First-principles data

crystal, symmetry, system, measured, method, remark, theoretical band gap [eV]
Ir2Rh2Cu, Cm, -, -, HISS, -, 0.00
orthorhombic Cu2SiS3, Cmc21, "ε_[100] = -2%, uniaxial", unstrained Cu2SiS3 (Cc): band gap 2.56 eV (powder), DFT-HSE06, -, 2.43
tetragonal La2Sb, P4/nmm, -, "La2Sb (I4/mmm): band gap 0 eV (a metal, no gap)", r²SCAN+SOC, -, 0.00
cubic CaTiO3, Pm-3m, -, "CaTiO3 (orthorhombic, Pnma): band gap 3.6 eV", HISS, -, 4.19
orthorhombic RhAsTe, Pmn21, -, -, DFT-HSE06, -, 0.00
Sn4SSeTe2, R3m, +2.4% biaxial strain in the (11-20) plane, -, revPBE0, "doubtful: the cells may differ in a second way, such as a distortion that only some of them made, so their differences needn't come from the stated change", 1.01
tetragonal Mg4CuSi, I422, -, -, DFT-HSE06, -, 0.00
tetragonal Tl2CdSnTe4, I-42m, -, -, PBE0-1/3+SOC, -, 1.12
tetragonal Li2TlI3, P-4m2, under 3 GPa, -, DFT-PBEsol, -, 2.29
orthorhombic ZnGaNO, Pmc21, fixed ZnAlNO cell, -, B3PW91, -, 3.23
Ru2B, Pnnm, -, -, r²SCAN+SOC, -, 0.00
trigonal SrInP, P3m1, -, -, r²SCAN+D3(BJ), -, 0.79
orthorhombic Sr3PbO4, Amm2, -, -, DFT-PBEsol, -, 1.71
rutile ruthenium dioxide, -, -0.75% (001) biaxial strain, "unstrained RuO2 (rutile, P42/mnm): band gap 0 eV (metallic, no gap)", DFT-HSE06, -, 0.00
cubic ScAgCuIn, F-43m, -1% (001) biaxial strain, -, HISS, -, 0.00
Ge2Sn2S3Se, R3m, +1.12% shear strain between [1-100] and [0001], -, optB88-vdW, -, 0.00